{"compound": "TiRuNiAl", "space_group": "#216", "system": "lattice parameters set to HfRuNiAl values", "method": "DFT (PBEsol)", "softest optical mode frequency at q = 0 (negative if unstable) [1/cm]": 157.3}
{"compound": "ordered BeS₀.₅Se₀.₅", "space_group": "#115", "system": "-1% equibiaxial strain in (100)", "method": "PET-OMAD-S+D3(BJ) (machine-learned potential)", "average κL at 300 K [W/m-K]": 113.9, "phonon thermal conductivity κph in the plane normal to c at 300 K [W/m-K]": 129.5, "κL along the c axis at 300 K [W/m-K]": 82.79, "isotopically pure lattice thermal conductivity κ_pure at 300 K, averaged over x, y and z [W/m-K]": 157.9}
{"compound": "CdPb2Zn2Se5", "space_group": "R3m", "system": "on the lattice of CdHg2Zn2Se5", "method": "r2SCAN meta-GGA", "remark": "without LO-TO splitting", "maximum zone-center phonon frequency (no LO-TO splitting) [1/cm]": 252}
{"compound": "Sr₂CaAu₃Si₆", "space_group": "#12", "system": "lattice parameters set to Sr₂CaPd₃Si₆ values", "method": "DFT (PBEsol)", "softest optical mode frequency at q = 0 (negative if unstable) [1/cm]": 53.49}
{"compound": "AgScPbO4", "space_group": "I-4", "method": "HSE06 hybrid DFT", "cell volume per atom [Å³ per atom]": 19.0}
{"compound": "monoclinic silicon monoarsenide", "system": "external pressure of 3 GPa", "experiment": "SiAs (C2/m) at ambient pressure: band gap 1.45 eV (powder, diffuse reflectance)", "method": "HSE06+D3(BJ)", "computed minimum vertical band gap [eV]": 0.895}
{"compound": "MoSTe", "space_group": "#160", "system": "+1% equibiaxial strain in (0001)", "method": "r²SCAN+D3(BJ)", "cell volume per atom [Å³ per atom]": 21.4}
{"compound": "B₄P₃N", "space_group": "#44", "system": "+3% equibiaxial strain in (010)", "method": "GFN1-xTB (tight binding)", "cell volume per atom [Å³ per atom]": 14.8}
{"compound": "Ba₃Ti₂S₆", "space_group": "#139", "system": "-1% equibiaxial strain in (001)", "method": "r2SCAN meta-GGA", "net spin moment [μ_B/atom]": 0.13}
{"compound": "Hg₂PdCu₃", "space_group": "#164", "method": "DFT (PBEsol)", "softest optical mode frequency at q = 0 (negative if unstable) [1/cm]": 58.72}
{"compound": "ZrTiAu", "space_group": "#107", "system": "lattice parameters set to ZrTiPd values", "method": "DFT (PBEsol)", "computed E_gap [eV]": 0.00}
{"compound": "Zr₅TaC₂N₄", "space_group": "#187", "method": "r2SCAN meta-GGA", "basal-plane resistivity due to electron-phonon scattering at 300 K [μΩ-cm]": 27.37, "300 K lattice-scattering resistivity along c [μΩ-cm]": 25.09, "electron-phonon coupling parameter": 0.296, "average distance an electron travels between collisions at 300 K [nm]": 9.625}
{"compound": "V₅RhSi₂", "space_group": "#115", "system": "lattice parameters set to V₅RhGa₂ values", "method": "HISS", "computed E_gap [eV]": 0.00}
{"compound": "CuAgIn₂S₂Se₂", "space_group": "#1", "method": "r2SCAN meta-GGA", "lattice parameter a [Å]": 5.805, "b lattice parameter [Å]": 5.809, "c lattice constant [Å]": 7.080, "theoretical density [g cm⁻³]": 5.288, "⟨dNN⟩ [Å]": 2.413}
{"compound": "indium sesquioxide", "space_group": "#60", "system": "+4.5% equibiaxial strain in (001)", "method": "DFT (PBEsol)", "total energy per atom referenced to zero strain [meV per atom]": 40.74, "mean in-plane normal stress in the tension-positive convention [GPa]": 11.10}
{"compound": "Rh₂AgIn", "space_group": "#123", "system": "lattice parameters set to Rh₂ZnIn values", "method": "HSE06 hybrid DFT", "computed E_gap [eV]": 0.00}